Calculated properties

| Compound | Space group | Case | Method | Result | measured |
|---|---|---|---|---|---|
| F8 Fe2 Ni1 | Immm, no. 71 | - | DFT (PBE) | formation enthalpy -1.98 eV/atom | - |
| Ba1 O4 Ra3 | P-6m2, no. 187 | - | r2SCAN, of the electrons alone, at long wavelengths | refractive index 2.030; optical anisotropy Δn 0.018 | - |
| BaSiS3 | P212121 | start: r²SCAN | G₀W₀@r2SCAN | lowest direct QP gap from one-shot GW starting from r2SCAN 5.11 eV; r2SCAN-based G0W0 direct–fundamental gap difference 0.20 eV | - |
| diiron trioxide (Fe2O3) | Cm, no. 8 | - | DFT (r2SCAN) | volume per atom 10.9 A^3/atom | Fe2O3 (R-3c): volume 10.06 Å³/atom (diffraction) |
| Au3SBr | Pmma | - | r2SCAN+rVV10 | magnetization M 0.00 μ_B/atom | - |
| Br2 Mg1 Se1 Sn1 | Cmcm, no. 63 | - | hybrid DFT (HSE06) | calculated bandgap energy 3.10 eV | - |
| Cr1 Cs1 F4 | C2/c, no. 15 | - | r2SCAN+U+rVV10 | crystal density 3.78 g/cc; E_compound − E_competing phases 45 meV per atom | - |
| Al1 Cu1 Y1 | P-62m, no. 189 | - | DFT (PBE) | formation enthalpy -0.47 eV/atom | - |